PBE+U predicts that triclinic CaMn2Si2O8 in P1 has a net spin moment of 0.61 μB per atom.
PBEsol predicts that orthorhombic CaMoO3 in Cmcm has a cell length a of 2.913 Å, a b lattice parameter of 10.24 Å, a lattice parameter c of 7.420 Å, a density ρ of 5.523 g/cc and a mean nearest-neighbour (NN) spacing of 2.079 Å. Measurements on CaMoO3 (perovskite type, Pnma) find a density of 5.171 g/cm³ (X-ray cell volume).
PET-OMAD-S (machine-learned potential) predicts that HfGeO4 in Cmmm has a lowest zone-center optical phonon frequency (negative if imaginary) of 115.8 1/cm.
rev-vdW-DF2 predicts that orthorhombic Mo3VS2Te6 in Pmm2 ((010)-plane biaxial strain: -3%) has a cell length a of 3.348 Å, a b lattice parameter of 14.15 Å, a lattice parameter c of 5.790 Å, a density ρ of 7.073 g/cc, a mean nearest-neighbour (NN) spacing of 2.591 Å and a shortest Te–neighbor distance in the first coordination shell of 2.643 Å.
r2SCAN predicts that MnAl2O4 spinel in Fd-3m (remark: not the ground state) has a volume per atom of 9.8 Å3/atom.
LDA predicts that trigonal Zr2S2SeTe in P3m1 has an electronic density of states near the Fermi level (within about 0.2 eV) of 0.200 states/eV per atom.
EAM (force field) gives TiCu in P3m1 a compression modulus of 101 GPa.
PBE predicts that cubic BP has a compression modulus of 162 GPa. In the lab, BP (F-43m) shows a bulk modulus of 173 GPa (zinc blende, elastic measurements).
r2SCAN gives rhombohedral GaAlNP in R3m (under 10 GPa pressure) a cell length a of 3.379 Å, a lattice parameter c of 17.11 Å, a density ρ of 4.172 g/cc, a mean nearest-neighbour (NN) spacing of 2.022 Å, a shortest N–neighbor distance in the first coordination shell of 1.945 Å and a maximum distance from N to its first-shell neighbors of 2.002 Å.
GFN1-xTB (tight binding) predicts that hexagonal W3HfS4Se4 in P-6m2 has a modulus of rigidity (Hill average) of 28.98 GPa, a modulus of elasticity (Hill average) of 73.98 GPa, a single-crystal elastic constant C11 of 156.4 GPa, a single-crystal elastic constant C12 of 42.53 GPa and a single-crystal elastic constant C13 of 14.02 GPa.
PBEsol predicts that hexagonal FeTe in P63/mmc (+0.5% uniaxial strain along [0001]) has an average strain perpendicular to the loading direction of -0.169 %.
PBEsol gives 4H-Ag in P63/mmc ((0001)-plane biaxial strain: +2.4%) (remark: doubtful) a strain energy per atom of 10.43 meV per atom.
PET-OMat-S (machine-learned potential) gives tetragonal CdZn3SeTe3 in P4/mmm a single-crystal elastic constant C44 of 22.93 GPa.
r2SCAN predicts that trigonal Ag3Cu4Al3 in P3m1 ((0001)-plane biaxial strain: +1.5%) has an electronic density of states near the Fermi level (within about 0.2 eV) of 0.211 states/eV per atom and a mean in-plane normal stress in the tension-positive convention of 2.718 GPa.
LDA predicts that tetragonal AgO in P42/mmc ((001)-plane biaxial strain: -0.8%) has a computed bandgap of 0.00 eV. Experimentally, unstrained AgO (P21/c) has a band gap of 1.1 eV (upper end of a quoted experimental range).
PET-MAD-S 1.6 (machine-learned potential) predicts that InAlNSb in Pmm2 has an E_form of -0.24 eV atom⁻¹.